1. A15 Mo3Ga: DFT (r2SCAN) enthalpy of formation -0.19 eV atom⁻¹ [measured: formation enthalpy -66.4 kJ/mol (powder, high-temperature direct synthesis calorimetry)]
2. orthorhombic SrSi (strontium monosilicide) (space group Cmcm): DFT (r2SCAN) enthalpy of formation -0.55 eV atom⁻¹ [measured: formation enthalpy -103.4 kJ/mol (powder, 298 K, Knudsen effusion mass spectrometry and weight loss)]
3. hexagonal TaVCN (space group P-6m2): WC enthalpy of formation -0.75 eV atom⁻¹
4. monoclinic Cu3ScGa2O6 (space group C2/m): DFT (LDA) (remark: doubtful: it includes the strain energy of another functional's geometry) enthalpy of formation -1.91 eV atom⁻¹
5. Ti2AlN MAX phase: PET-OMat-S (machine-learned potential) enthalpy of formation -1.20 eV atom⁻¹
6. rhombohedral CaTiO3 (calcium titanium oxide) (space group R-3): DFT (PBEsol) enthalpy of formation -3.23 eV atom⁻¹ [measured: CaTiO3 (Pnma): formation enthalpy -1660.6 kJ/mol (298 K)]
7. InB3P4 (space group I-42m): SCAN (remark: doubtful: it includes the strain energy of another functional's geometry) enthalpy of formation -0.14 eV atom⁻¹
8. rhombohedral Li3Ga2 (space group R-3m): PW91 enthalpy of formation -0.34 eV atom⁻¹
9. monoclinic ordered Mg3Sb0.5As1.5 (space group Cm): DFT (LDA) enthalpy of formation -0.56 eV atom⁻¹
10. Au2PdSn (space group P-6m2): DFT (PBE) enthalpy of formation 0.00 eV atom⁻¹
11. orthorhombic TiTaCu2 (space group Pmmm): DFT (r2SCAN) enthalpy of formation 0.05 eV atom⁻¹
12. defect chalcopyrite ZnGa2Te4 (space group I-4): DFT (LDA) enthalpy of formation -0.33 eV atom⁻¹